First-principles data

TiSi<sub>3</sub>C<sub>4</sub> (No. 156) (at 5 GPa) was studied in r2SCAN meta-GGA, where its calculated smallest direct gap equals 1.607 eV.
Within DD-RSH-CAM, AgGaSO<sub>5</sub> (No. 15) (on the lattice of AgInSO5) is found to have a calculated smallest direct gap of 5.272 eV.
Within SOGGA, Rb2TaNbO6 (Imm2) (on the lattice of K2TaNbO6) is found to have a calculated smallest direct gap of 1.979 eV.
Within WC, PbO (No. 198) is found to have a calculated smallest direct gap of 2.178 eV. When PbO (P4/nmm) is measured, the smallest direct gap is 2.84 eV (300 K, optical absorption).